Simulation summary

According to DFT (r2SCAN), Lu₂NiPb₂ (space group C2/m, #12) has a volume of 23.1 Å^3/atom.
According to DFT (r2SCAN), LaTa₂O₆ (space group Pmma, #51) (remark: the magnetic order is undecided) has a total magnetic moment per atom of 0.03 μB/atom.
At the HSE06+D3 level, BiGaO₃ (space group Cm, #8) shows a calculated energy band gap of 3.32 eV.
According to diffusion Monte Carlo on cohesion (with LDA's fixed nodes), α-tellurium(IV) oxide (space group P4₁2₁2, #92) has an E_coh (DMC) of 3.52 eV atom⁻¹. As measured, it has a cohesive energy of 3.57 eV per atom (heats of formation).
At the r2SCAN+U+rVV10 level, NaTiCl₃ (space group Pnma, #62) shows a transport spin polarization for the optimal current direction of 0.0 %, a maximum altermagnetic spin splitting of 0.00 eV, an average altermagnetic spin splitting of 0.000 eV and an energy gain of the most stable altermagnetic configuration over the lowest non-altermagnetic one of -4.5 meV per magnetic atom.
According to r2SCAN+rVV10, Ag₃FeCl₆ (space group C2/m, #12) has a calculated density of 4.48 g/cm^3, an energy above the convex hull of competing phases of 36 meV/atom and an atomisation energy per atom of 3.06 eV atom⁻¹.
According to DFT (r2SCAN), Nb4MoFeB2 (space group I4/mcm) has a formation energy per atom of -0.38 eV atom⁻¹.
At the r2SCAN+U level, SrGd₂Fe₂O₇ (space group Cmc2₁, #36) shows a formation energy per atom of -2.88 eV atom⁻¹.
According to DFT (r2SCAN), TaCo3B2 (space group R-3m) has a volume of 9.5 Å^3/atom.
At the r2SCAN+rVV10 level, Na₂MgS₂ (space group P-3m1, #164) shows a formation energy per atom of -1.32 eV atom⁻¹.
According to hybrid DFT (HSE06), bismuth thiochloride (space group Pnma, #62) has a calculated energy band gap of 2.68 eV. Experiment gives it a band gap of 1.89 eV (experimental value quoted from Springer Materials).
According to DFT (r2SCAN), orthoferrite TmFeO₃ (remark: 4f moments left out) has a largest local moment of 3.80 μB, a spontaneous magnetization of 0.00 T and an E(lowest non-FM order) − E(FM) of -278 meV per magnetic atom. When it is measured, the saturation magnetisation is 0.014 T (orthorhombically distorted perovskite).
According to r2SCAN+rVV10, PdPt₂Cl₆ (space group P2₁/c, #14) has a total magnetic moment per atom of 0.00 μB/atom.
According to DFT (r2SCAN), ScV₆Ge₄Si₂ (space group P6/mmm, #191) has a total magnetic moment per atom of 0.00 μB/atom.
According to a learned potential, on a structure that the potential relaxed and DFT didn't, BaMnGe (space group Amm2, #38) has a volume of the MLFF-optimized structure without DFT optimization of 27.30 Å^3/atom, a ΔEf with both energy and relaxation from an ML potential instead of DFT of -0.379 eV atom⁻¹ and a ML-potential decomposition energy (negative if stable, structure relaxed by the potential and not by DFT) of 75 meV/atom. When BaMnGe (P4/nmm) is measured, the volume is 26.93 Å³/atom (diffraction).
According to DFT-PBE, ZnI₃Br (space group I4₁22, #98) has a formation energy per atom of -0.45 eV atom⁻¹.
At the DFT-PBE level, magnesium chloride hydroxide (space group P6₃mc, #186) shows a volume of 13.4 Å^3/atom.
According to derived from the RPA on the volume (on PBEsol's orbitals), rhombohedral lanthanum gallium oxide (space group R-3c, #167) has a RPA mass density of 7.21 g/cm^3. As measured, LaGaO3 (perovskite, Pnma) has a density of 7.208 g/cm³ (from unit-cell volume).
At the DFT (r2SCAN) level, FeOsCl8 (space group C2/c) shows a r²SCAN-calculated μ_0M_s of 0.00 T.
At the hybrid DFT (HSE06) level, Ni₂CoTeO₆ (space group R3, #146) shows an Eg^HSE06 of 2.66 eV.
At the DFT-PBE level, Cs₃PdAu (space group Pnma, #62) shows a calculated density of 4.77 g/cm^3, an energy above the convex hull of competing phases of 51 meV/atom and an atomisation energy per atom of 1.86 eV atom⁻¹.
At the DFT (r2SCAN) level, CsAuClF₂ (space group I4/mmm, #139) shows a volume of 25.9 Å^3/atom.
According to r2SCAN+U, MgNiPt₂O₆ (space group Cmmm, #65) has a calculated density of 8.93 g/cm^3.
According to DFT (r2SCAN), MnRuF₆ (space group R-3, #148) has a calculated density of 4.32 g/cm^3 and an atomisation energy per atom of 4.21 eV atom⁻¹.